Simulation summary

Ni (P4$_1$32) by r²SCAN -> site magnetic moment (max.) 0.79 μ_B, μ$_{0M}$ 0.77 T, magnitude of the spin polarization at the Fermi level 81 %, energy by which FM order is favored over the best competing order 66 meV per magnetic atom [experiment: Ni (Fm-3m): ordered moment 0.6 μB (for Ni, reduced to saturation at 0 K), saturation magnetisation 0.6 T (polycrystal)]
Ca7SnNb8F48 (Cm) by r²SCAN (remark: the magnetic order is undecided) -> site magnetic moment (max.) 0.49 μ_B, μ$_{0M}$ 0.08 T, energy by which FM order is favored over the best competing order 0.0 meV per magnetic atom
GaFe$_6$Sb$_3$ (R3m) by r²SCAN -> site magnetic moment (max.) 2.66 μ_B, μ$_{0M}$ 1.08 T, magnitude of the spin polarization at the Fermi level 25 %, energy by which FM order is favored over the best competing order 7 meV per magnetic atom
Bi16CrMoSb14Te48 (Cm) by r2SCAN+rVV10 -> site magnetic moment (max.) 3.23 μ_B, μ$_{0M}$ 0.00 T, energy by which FM order is favored over the best competing order -15 meV per magnetic atom
In$_2$Si$_5$N$_8$ (Pmn2$_1$) by r²SCAN -> site magnetic moment (max.) 0.10 μ_B, μ$_{0M}$ 0.00 T, energy by which FM order is favored over the best competing order 23 meV per magnetic atom
MnCo4Ni5 (Cmmm) by r²SCAN -> site magnetic moment (max.) 3.56 μ_B, μ$_{0M}$ 1.56 T, magnitude of the spin polarization at the Fermi level 56 %, energy by which FM order is favored over the best competing order 61.3 meV per magnetic atom
Fe$_6$MnSi (Cmmm) by r²SCAN -> site magnetic moment (max.) 3.74 μ_B, μ$_{0M}$ 1.24 T, magnitude of the spin polarization at the Fermi level 40 %, energy by which FM order is favored over the best competing order -19 meV per magnetic atom
Al$_5$CuO$_9$ (P$\bar{3}$) by r²SCAN (remark: the magnetic order is undecided) -> site magnetic moment (max.) 1.05 μ_B, μ$_{0M}$ 0.18 T, energy by which FM order is favored over the best competing order 0.0 meV per magnetic atom
Pt$_9$Ni$_{10}$H$_2$ (R$\bar{3}$m) by r²SCAN (remark: the magnetic order is undecided) -> site magnetic moment (max.) 1.06 μ_B, μ$_{0M}$ 0.33 T, magnitude of the spin polarization at the Fermi level 31 %, energy by which FM order is favored over the best competing order -1.8 meV per magnetic atom
Rh$_2$La$_3$O$_7$ (Cmc2$_1$) by r²SCAN (remark: the magnetic order is undecided) -> site magnetic moment (max.) 0.38 μ_B, μ$_{0M}$ 0.07 T, magnitude of the spin polarization at the Fermi level 100 %, energy by which FM order is favored over the best competing order 0.0 meV per magnetic atom
YCo4Ga (Cmmm) by r²SCAN -> site magnetic moment (max.) 1.87 μ_B, μ$_{0M}$ 0.00 T, magnitude of the spin polarization at the Fermi level 0.00 %, energy by which FM order is favored over the best competing order -23 meV per magnetic atom [experiment: YCo4Ga (alloy, P6/mmm): saturation moment per atom 0.7167 μB (4 K, magnetisation to 9 T); YCo4Ga (alloy, P6/mmm): ordered moment 1.6 μB (for Co, 2 K, powder neutron diffraction)]
Ni$_2$FeSi$_3$ (P$\bar{3}$m1) by r²SCAN -> site magnetic moment (max.) 1.27 μ_B, μ$_{0M}$ 0.00 T, magnitude of the spin polarization at the Fermi level 0.00 %, energy by which FM order is favored over the best competing order -69 meV per magnetic atom